{"compound": "In2GaAl2P5", "space_group": "R3m, No. 160", "method": "PBE", "remark": "doubtful: it includes the strain energy of another functional's geometry", "formation energy per atom [eV/atom]": -0.39}
{"compound": "ordered Ga0.2Al0.8P (100)", "space_group": "I-4m2, No. 119", "system": "3.9 Å film", "method": "HSE06", "VBM depth below vacuum [eV]": 6.48}
{"compound": "tetragonal YOCl", "space_group": "P4/nmm", "method": "PBE", "formation energy per atom [eV/atom]": -3.10, "measured": "formation enthalpy = -1005 kJ/mol, or -3.472 eV/atom (powder, 298 K, solution calorimetry in 4 N HCl)"}
{"compound": "HfTaTi2Ge4Si4", "space_group": "C222, No. 21", "method": "PET-MAD-S 1.6 (machine-learned potential)", "formation energy per atom [eV/atom]": -0.41}
{"compound": "AuGaO2", "space_group": "P63/mmc", "system": "Zn substituting for Ga, 25% Zn", "method": "PBE", "near-Fermi-level density of states (DOS, window half-width ≈ 0.4 eV) [states/eV per atom]": 0.259}
{"compound": "bismuth phosphide (BiP)", "space_group": "R3m, No. 160", "method": "SCAN", "remark": "doubtful: it includes the strain energy of another functional's geometry", "formation energy per atom [eV/atom]": 0.18}
{"compound": "Ga4TeSSe2", "space_group": "P3m1", "system": "Sb substituting for S, 1 in 4", "method": "revPBE+D3", "remark": "doubtful: it includes the strain energy of another functional's geometry", "ΔE_sub [eV]": 1.69}
{"compound": "Sc3Al2GaN6", "space_group": "C2/m, No. 12", "method": "PBE", "remark": "doubtful: it includes the strain energy of another functional's geometry", "formation energy per atom [eV/atom]": -1.21}
{"compound": "Ba4SnPbO8", "space_group": "Cmmm", "method": "LDA", "electron effective mass m* [m_e]": 0.43}
{"compound": "Ge2Sb2Se2Te2S", "space_group": "Cm, No. 8", "method": "PBEsol", "remark": "doubtful: it includes the strain energy of another functional's geometry", "mixing energy relative to Ge2Sb2Se2Te3 and Ge2Sb2Se2S3 in the Cm structure [meV atom⁻¹]": 26.52}
{"compound": "zirconium silicon telluride (ZrSiTe)", "space_group": "P4/nmm, No. 129", "method": "AM05", "theoretical electronic gap between occupied and empty levels [eV]": 0.000}
{"compound": "WMoS4", "space_group": "P-6m2", "system": "Sb substituting for W, 1 in 4", "method": "PET-OMAD-S+D3(BJ) (machine-learned potential)", "ΔE_sub [eV]": 5.53}
{"compound": "ordered CsBr0.5Cl0.5", "space_group": "Fm-3m, No. 225", "method": "PBEsol", "average volume per atom [Å³ per atom]": 35.9}
{"compound": "AlN", "space_group": "F-43m", "method": "PBE", "theoretical band gap [eV]": 3.29, "measured": "band gap = 5.34 eV (zinc blende, indirect)"}
{"compound": "GeAsSe", "space_group": "Pnna, No. 52", "method": "PBE+D3(BJ)", "remark": "doubtful", "hole effective mass (harmonic mean over directions) [m_e]": 0.670}
{"compound": "BaSrF2Cl2", "space_group": "Imma", "method": "PBE", "polycrystalline P-wave velocity [km/s]": 4.008, "isotropic aggregate V_S [km/s]": 2.099, "Debye temperature from elastic constants [K]": 247.9}
{"compound": "WSeTe", "system": "sheet", "method": "revPBE", "remark": "doubtful", "electron affinity χ [eV]": 3.74}
{"compound": "RhCo2", "space_group": "P-3m1", "system": "(10-10) surface, 4.5 Å film", "method": "PBE", "vacuum work function [eV]": 4.72}
{"compound": "WNb3O8", "space_group": "Pmmm, No. 47", "method": "PBE", "theoretical band gap [eV]": 0.00}
{"compound": "TiMoSi2 (100)", "space_group": "Pmn21, No. 31", "system": "7.9 Å film", "method": "LDA", "vacuum work function [eV]": 4.56}
{"compound": "Ga2Al3As3Sb2", "space_group": "Cm", "system": "(010) surface, 6.3 Å film", "method": "PBE", "electron affinity χ [eV]": 4.81}
{"compound": "CoNiSi4", "space_group": "Pmmn, No. 59", "system": "neutral Si-on-Ni antisite, 24-atom cell", "method": "PBEsol", "near-Fermi-level density of states (DOS, window half-width ≈ 0.4 eV) [states/eV per atom]": 0.285}
{"compound": "Mg2ZnO3", "system": "(001) film, about 9 Å thick ({110} on the underlying cubic axes), with Cd for the outermost Mg", "method": "HSE06", "electron affinity χ [eV]": 3.83}
{"compound": "cubic spinel zinc indate", "method": "PBEsol", "bulk elastic modulus [GPa]": 150}
{"compound": "In2Si2O7", "space_group": "C2/m", "method": "PBEsol+D3(BJ)", "average volume per atom [Å³ per atom]": 12.0, "measured": "volume = 11.89 Å³/atom (300 K, diffraction)"}
{"compound": "antifluorite magnesium germanide (111)", "space_group": "Fm-3m, No. 225", "system": "7.3 Å film", "method": "PBEsol", "γ_surf [J/m2]": 0.65}
{"compound": "Hf3ZrS2Se4Te2", "system": "sheet", "method": "HSEsol", "electron affinity χ [eV]": 4.82}
{"compound": "BaLa2HfO6", "system": "(001) film, about 9 Å thick (on the ordered crystal's own axes), with Sc for the outermost La", "method": "PBE", "electron affinity χ [eV]": 2.17}
{"compound": "InGa2Al2As5", "space_group": "Cm", "system": "S substituting for As (next to 3 Ga and 1 In), 1 in 15", "method": "PBEsol", "ΔE_sub [eV]": 0.32}
{"compound": "TiNb2Mo4", "space_group": "Cm", "system": "Sn substituting for Nb (14-fold site), 1 in 8", "method": "PBEsol", "unit-cell parameter a [angstrom]": 4.545, "lattice constant b [angstrom]": 3.164, "length of lattice vector c [angstrom]": 15.82, "mean dopant-site bond length (CN = 14) [angstrom]": 2.994, "relative change in volume per atom [%]": 0.707}
{"compound": "Pt6Se5STe6", "space_group": "P31m, No. 157", "method": "r²SCAN+D3(BJ)", "mixing energy relative to PtSTe and PtSeTe in the P-3m1 structure [meV atom⁻¹]": 0.631}
{"compound": "ordered Ge0.75Sn0.125Si0.125", "space_group": "Pm, No. 6", "method": "r2SCAN", "average volume per atom [Å³ per atom]": 23.8}